{"formula": "monoclinic Ti₃W₃C₅", "sg": "Cm, #8", "xc": "optB88-vdW", "D(E) averaged from about 0.4 eV below to about 0.4 eV above EF [states/eV per atom]": 0.364}
{"formula": "HfTiS₂Se₂", "case": "2D form", "xc": "r2SCAN meta-GGA", "electron affinity χ [eV]": 5.45}
{"formula": "hexagonal MoSeTe", "sg": "P6₃mc, #186", "case": "external pressure of 2 GPa", "xc": "MS2", "calculated lowest direct bandgap [eV]": 1.309}
{"formula": "hexagonal TiB₂", "xc": "rev-vdW-DF2", "bulk modulus [GPa]": 255, "measured": "bulk modulus = 260 GPa (powder, high-pressure X-ray diffraction)"}
{"formula": "trigonal ordered Cd₀.₅Hg₀.₅Te", "sg": "P3m1, #156", "case": "(0001) biaxial strain, ε = +1%", "xc": "Stillinger-Weber (force field)", "ΔE vs. the undeformed cell [meV per atom]": 1.566, "average of the two in-plane principal stresses (tension taken as positive) [GPa]": 0.741}
{"formula": "Al3SbAs2", "sg": "P3m1", "xc": "PET-OMat-S+D3(BJ) (machine-learned potential)", "elastic constant C44 [GPa]": 30.93}
{"formula": "tetragonal Li₂SrTaNbO₇", "sg": "I4mm, #107", "case": "uniaxial strain ε = -1% along [001]", "xc": "MACE-MPA-0 (machine-learned potential)", "ΔE vs. the undeformed cell [meV per atom]": 0.324, "σ (uniaxial, tension positive) [GPa]": -0.834}
{"formula": "monoclinic ordered Si₀.₅Sn₀.₅", "sg": "Cm, #8", "case": "(001) biaxial strain, ε = +3%", "xc": "revTPSS", "remark": "doubtful", "ΔE vs. the undeformed cell [meV per atom]": 6.610}